| Crystal | Symmetry | Case | Theory | Remark | Result | expt. |
|---|---|---|---|---|---|---|
| Sn2Sb2Se5 | P-3m1, #164 | temperature: 900, bands: hse06, carriers: holes, doping: 19 | strained cells' stresses (r2SCAN) | - | longitudinal elastic constant cl (input to AMSET) 52 GPa | - |
| rock-salt nickel monoxide | - | - | HSE06, on the structure from r2SCAN+U | - | optical permittivity ε_opt 5.11 | electronic permittivity 5.4 |
| Mg2SiB6 | P6/mmm, #191 | - | r²SCAN | - | magnetization M 0.00 μB per atom | - |
| MnCo6Ni | Fm-3m, #225 | - | r²SCAN | - | theoretical density 8.63 g cm⁻³; energy relative to competing phases 87 meV/atom; E_coh 4.50 eV/atom; total density of states (TDOS) at EF 0.48 per eV per atom | - |
| Zn2Sn2As3P | C2, #5 | - | r2SCAN+rVV10 | - | r2SCAN-BTE κl ∥ a at room temperature 18.81 W m⁻¹ K⁻¹; phonon thermal conductivity along b at room temperature from r²SCAN Boltzmann transport calculations 18.72 W m⁻¹ K⁻¹; c-axis phonon thermal conductivity κph at room temperature (Boltzmann transport equation, r²SCAN meta-GGA) 17.57 W m⁻¹ K⁻¹; κ-weighted median phonon MFP (r2SCAN, BTE, 300 K) 335.2 nm; isotopically pure average lattice thermal conductivity at room temperature (r2SCAN, BTE) 19.08 W m⁻¹ K⁻¹; 4-phonon to total scattering rate ratio for heat-carrying modes (phonon BTE, r2SCAN, 300 K) 10.0 % | ZnSnP0.5As1.5 (alloy, I-42d): thermal conductivity 2.8 W/(m K) (300 K, flash thermal diffusivity) |
| Y3C | Immm, #71 | (015) slab | r2SCAN+rVV10 | - | surface energy γ 1.13 J/m^2 | - |
| Na11AgAl4F24 | R3 | - | r²SCAN | - | calculated VBM–CBM gap 4.86 eV | - |
| In4S3 | Pnnm | temperature: 300 | derived from AMSET without the carriers' screening of phonons (r2SCAN's bands fitted to HSE06's, with spin-orbit coupling), and from the phonons' Boltzmann equation (r2SCAN) | - | figure of merit zT at 600 K and optimal electron doping, with κl scaled from its 300 K value 0.53 | - |
| Sc3Se4 | Pm-3m, #221 | (100) slab | r²SCAN | - | surface energy γ 0.50 J/m^2 | - |
| LiGeAsO5 | P-1 | - | HSE | - | calculated direct band gap 5.30 eV | - |
| zinc-blende GeSi | F-43m | - | r2SCAN with independent particles and HSE06's gap, where absorption reaches 1 per μm | by direct transitions alone, 1.87 eV above the indirect gap | E(α = 1 μm⁻¹) 2.93 eV | - |
| Re6OsIr | P-6m2, #187 | double counting: fixed, kelvin: 600, wavelength: 633 | r2SCAN+DMFT at 600 K with a fixed double counting, paramagnetic, from the conductivity under 0.5 eV | - | effective plasma frequency ωp from the DMFT optical spectral weight below 0.5 eV 6.89 eV | - |
| RaPtBi | P-6m2, #187 | - | HSE06, intrinsic part, bands filled at 300 K | - | spin Hall conductivity (HSE06) 497 ħ/e S/cm; HSE06 spin Hall conductivity with spin polarization parallel to the spin current 625 ħ/e S/cm | - |
| Ba2Ta5Nb9WO32 | P1 | - | r²SCAN | - | bulk elastic modulus 140 GPa | - |
| KCaAg10 | P6/mmm | - | r²SCAN | - | magnetization M 0.00 μB per atom | - |
| inverse trirutile Cr2WO6 | P42/mnm | wavelength: 193 | HSE06 with independent particles, at long wavelengths | - | n(0) (HSE06, IPA) 2.31; static birefringence Δn (HSE06, IPA) 0.123 | - |